{"formula": "WTiAl10", "sg": "P312", "case": "-2% uniaxial strain along [0001]", "xc": "DFT (PBEsol)", "atomic volume [Å³ per atom]": 15.4}
{"formula": "rhombohedral MoCu₅", "sg": "R3̄c", "xc": "MACE-MPA-0 (machine-learned potential)", "atomic volume [Å³ per atom]": 12.7}
{"formula": "tetragonal NiAl₆", "sg": "I4/mmm", "xc": "MEAM (force field)", "atomic volume [Å³ per atom]": 15.2}
{"formula": "monoclinic PtSSe", "sg": "C2/m", "case": "-1% axial strain in the [001] direction", "xc": "PBE+D3(BJ)", "atomic volume [Å³ per atom]": 18.8}
{"formula": "monoclinic Si₅C₃", "sg": "Pm", "xc": "DFT (PBEsol)", "atomic volume [Å³ per atom]": 11.5}
{"formula": "monoclinic Sn₃GeSi₂N₈", "sg": "Pm", "case": "biaxially strained by -1.6% in the (010) plane", "xc": "DFT (PBE)", "atomic volume [Å³ per atom]": 13.7}
{"formula": "tetragonal Mo₅B₂Si", "sg": "I4/mcm", "xc": "PET-OMAD-S (machine-learned potential)", "atomic volume [Å³ per atom]": 12.4, "experimental value": "volume = 12.47 Å³/atom (diffraction)"}
{"formula": "cubic gold", "sg": "Im3̄m", "xc": "DFT (PBE)", "atomic volume [Å³ per atom]": 17.9, "experimental value": "Au (Fm-3m): volume = 16.96 Å³/atom (diffraction)"}
{"formula": "cubic SrCaSnZrO₆", "sg": "F4̄3m", "xc": "DFT (r2SCAN)", "remark": "doubtful", "atomic volume [Å³ per atom]": 13.7}
{"formula": "cubic Pt₃Au", "sg": "Pm3̄m", "xc": "DFT (PBEsol)", "atomic volume [Å³ per atom]": 15.5}
{"formula": "TiCoCl6", "sg": "R3", "xc": "DFT-LDA", "atomic volume [Å³ per atom]": 20.2}
{"formula": "monoclinic Al₄SiO₈", "sg": "C2/m", "case": "under an applied pressure of 1.5 GPa", "xc": "DFT (r2SCAN)", "atomic volume [Å³ per atom]": 9.4}
{"formula": "hcp Mg", "sg": "P63/mmc", "xc": "PET-MAD-S 1.6 (machine-learned potential)", "atomic volume [Å³ per atom]": 22.8, "experimental value": "volume = 23.79 Å³/atom (diffraction)"}
{"formula": "monoclinic Mo₄GaSe₄S₄", "sg": "Cm", "case": "-2.25% axial strain in the [001] direction", "xc": "PET-OMat-S (machine-learned potential)", "atomic volume [Å³ per atom]": 19.1}
{"formula": "osbornite (titanium nitride)", "xc": "DFT (r2SCAN)", "atomic volume [Å³ per atom]": 9.5, "experimental value": "volume = 9.49 Å³/atom (diffraction)"}
{"formula": "CaCuOS", "sg": "Pmmm", "case": "at 1.5 GPa", "xc": "CHGNet 0.3.0 (machine-learned potential)", "atomic volume [Å³ per atom]": 16.0}
{"formula": "Tl6SiGeF14", "sg": "Cmmm", "case": "+1.2% biaxial strain in the (100) plane", "xc": "PET-OMat-S (machine-learned potential)", "atomic volume [Å³ per atom]": 18.3}
{"formula": "rocksalt zinc sulphide", "xc": "SCAN", "atomic volume [Å³ per atom]": 16.2, "experimental value": "ZnS (4-layer polytype, P63mc): volume = 19.81 Å³/atom (diffraction)"}
{"formula": "rhombohedral Ba₂LaRuO₆", "sg": "R3̄", "case": "under an applied pressure of 10 GPa", "xc": "PET-OMat-S+D3(BJ) (machine-learned potential)", "atomic volume [Å³ per atom]": 14.7, "experimental value": "Ba2LaRuO6 (P-1) at ambient pressure: volume = 15.59 Å³/atom (diffraction)"}
{"formula": "tetragonal SbAlO₃", "sg": "P4mm", "case": "under an applied pressure of 0.5 GPa", "xc": "DFT-LDA", "atomic volume [Å³ per atom]": 11.0}
{"formula": "cubic VHf", "sg": "Pm3̄m", "xc": "DFT (PBE)", "remark": "not the ground state", "atomic volume [Å³ per atom]": 18.4}
{"formula": "trigonal LAO", "sg": "P3m1", "xc": "DFT (PBE)", "atomic volume [Å³ per atom]": 13.8, "experimental value": "LaAlO3 (Pm-3m): volume = 11.11 Å³/atom (diffraction)"}
{"formula": "GeSi7", "sg": "Pm", "case": "-2.4% uniaxial strain along [001]", "xc": "DFT (PBEsol)", "atomic volume [Å³ per atom]": 20.1}
{"formula": "zincblende indium antimonide", "case": "biaxially strained by -1.5% in the (001) plane", "xc": "DFT (r2SCAN)", "atomic volume [Å³ per atom]": 34.7, "experimental value": "unstrained InSb (F-43m): volume = 34.12 Å³/atom (diffraction)"}